First-principles data

Hf5C2N3 (space group R-3m) by PET-MAD-S 1.6 (machine-learned potential) => arithmetic mean of the Voigt and Reuss shear moduli 154.4 GPa, Hill-averaged Young's modulus 375.1 GPa, C11 418.9 GPa, C12 108.2 GPa, C13 134.3 GPa, C33 382.2 GPa
GaAs (space group P6₃mc), on the lattice of InAs by PW91 (remark: doubtful) => arithmetic mean of the Voigt and Reuss shear moduli 25.90 GPa, Hill-averaged Young's modulus 51.43 GPa, C11 52.32 GPa, C12 1.34 GPa, C13 -3.68 GPa, C33 59.56 GPa [measured: unstrained GaAs (F-43m): shear modulus 46.6 GPa, Young's modulus 118 GPa]
Al5P4As (space group I-4m2) by GFN1-xTB (tight binding) => arithmetic mean of the Voigt and Reuss shear moduli 36.15 GPa, Hill-averaged Young's modulus 92.35 GPa, C11 125.2 GPa, C12 28.80 GPa, C13 53.37 GPa, C33 100.7 GPa
SnSi₃ (space group Fmm2) by GFN1-xTB (tight binding) => arithmetic mean of the Voigt and Reuss shear moduli 25.07 GPa, Hill-averaged Young's modulus 67.76 GPa
In₂PAs (space group P3m1) by RPBE => arithmetic mean of the Voigt and Reuss shear moduli 26.40 GPa, Hill-averaged Young's modulus 67.08 GPa, C11 86.74 GPa, C12 34.12 GPa, C13 24.31 GPa, C33 99.82 GPa
Na₂TaNbO₆ (space group P4/m) by SevenNet-l3i5 (machine-learned potential) => arithmetic mean of the Voigt and Reuss shear moduli 97.41 GPa, Hill-averaged Young's modulus 233.5 GPa, C11 203.2 GPa, C12 69.47 GPa, C13 57.70 GPa, C33 440.0 GPa
CuAu-ordered Ga₂AsSb by optB88-vdW => arithmetic mean of the Voigt and Reuss shear moduli 31.75 GPa, Hill-averaged Young's modulus 78.93 GPa, C11 97.11 GPa, C12 19.13 GPa, C13 36.54 GPa, C33 81.75 GPa
Au2C3I (space group R-3m) by SevenNet-l3i5 (machine-learned potential) => arithmetic mean of the Voigt and Reuss shear moduli 34.61 GPa, Hill-averaged Young's modulus 94.62 GPa, C11 178.4 GPa, C12 90.19 GPa, C13 100.6 GPa, C33 135.8 GPa
MgCoO₂ (space group R3̄m) by MACE-MPA-0 (machine-learned potential) => arithmetic mean of the Voigt and Reuss shear moduli 75.88 GPa, Hill-averaged Young's modulus 195.6 GPa, C11 262.8 GPa, C12 102.2 GPa, C13 88.77 GPa, C33 304.2 GPa
BAs (space group P6̄m2) by GFN1-xTB (tight binding) => arithmetic mean of the Voigt and Reuss shear moduli 36.66 GPa, Hill-averaged Young's modulus 94.34 GPa, C11 396.1 GPa, C12 154.2 GPa, C13 0.23 GPa [measured: BAs (cubic, F-43m): shear modulus 128 GPa, Young's modulus 388 GPa (single crystal)]
SiGe (space group Imm2) by Tersoff (force field) => arithmetic mean of the Voigt and Reuss shear moduli 56.10 GPa, Hill-averaged Young's modulus 138.3 GPa
AgBF₄ (space group Cmcm) by PBEsol => arithmetic mean of the Voigt and Reuss shear moduli 6.65 GPa, Hill-averaged Young's modulus 18.63 GPa, Poisson's ratio (Hill) 0.402, aggregate compressional wave velocity VP 3.187 km/s, polycrystalline shear wave velocity 1.290 km/s
YLaTaNbO₈ (space group P2) by MACE-MPA-0 (machine-learned potential) => arithmetic mean of the Voigt and Reuss shear moduli 58.36 GPa, Hill-averaged Young's modulus 153.3 GPa, Poisson's ratio (Hill) 0.314, aggregate compressional wave velocity VP 5.751 km/s, polycrystalline shear wave velocity 2.997 km/s, Debye temperature ΘD from the average sound velocity 420.2 K
Al₂AsBi (space group P3m1), on the lattice of Al2AsSb by PBE (remark: doubtful: the k-mesh, or the interpolation on it, may be too coarse) => arithmetic mean of the Voigt and Reuss shear moduli 23.63 GPa, Hill-averaged Young's modulus 62.69 GPa, C11 91.83 GPa, C12 53.89 GPa, Poisson's ratio (Hill) 0.326, aggregate compressional wave velocity VP 4.185 km/s
MgSiO₃ (space group C2/m) by MACE-MPA-0 (machine-learned potential) => arithmetic mean of the Voigt and Reuss shear moduli 57.28 GPa, Hill-averaged Young's modulus 154.5 GPa, Poisson's ratio (Hill) 0.348, aggregate compressional wave velocity VP 8.345 km/s, polycrystalline shear wave velocity 4.026 km/s, Debye temperature ΘD from the average sound velocity 637.6 K [measured: MgSiO3 (Pnma): longitudinal speed of sound 11.03 km/s (isotropic average of Brillouin elastic constants); MgSiO3 (bridgmanite, Pnma): transverse speed of sound 6.69 km/s; MgSiO3 (enstatite, Pbca): Debye temperature 731 K (298 K, from elastic constants, from room-temperature elastic moduli); MgSiO3 (orthorhombic perovskite, Pnma): shear modulus 184 GPa; MgSiO3 (orthorhombic): Poisson's ratio 0.216 (single crystal, 298 K, Hill average from single-crystal elastic constants, Brillouin scattering); MgSiO3 (phase not stated): Young's modulus 90 GPa (ceramic)]
TaNb₃N₄ (space group Pmm2) by PET-OMat-S (machine-learned potential) => arithmetic mean of the Voigt and Reuss shear moduli 216.9 GPa, Hill-averaged Young's modulus 532.2 GPa, Poisson's ratio (Hill) 0.227, aggregate compressional wave velocity VP 7.967 km/s, polycrystalline shear wave velocity 4.737 km/s, Debye temperature ΘD from the average sound velocity 700.6 K